Calculated properties

ScInN₂ [P3m1, No. 156] by PET-OMat-S (machine-learned potential) => volume 15.3 Å³ per atom
BeMg3S3Se [R3m] by PET-OMAD-S (machine-learned potential) => volume 21.2 Å³ per atom
Ag₃Cu₃Sn₂ [Pmm2, No. 25], -1% biaxial strain in the (001) plane by MACE-MPA-0 (machine-learned potential) => volume 17.0 Å³ per atom
Ti₄AlN₅ [R3̄m, No. 166] by DFT-PBE => volume 9.4 Å³ per atom
wurtzite BP by SevenNet-l3i5 (machine-learned potential) => volume 11.8 Å³ per atom [lab value: BP (F-43m): volume 11.77 Å³/atom (diffraction)]
InGaPSb [Pmm2, No. 25], +1.6% biaxial strain in the (010) plane by PET-MAD-S 1.6 (machine-learned potential) => volume 27.7 Å³ per atom
Mn₂Ir₂SnSi [Pmn2₁, No. 31] by DFT-PBE => volume 15.8 Å³ per atom
SrCaSi [Pnma, No. 62], +1% biaxial strain in the (001) plane by PET-MAD-S 1.6 (machine-learned potential) => volume 30.6 Å³ per atom [lab value: unstrained SrCaSi (Pnma): volume 30.63 Å³/atom (diffraction)]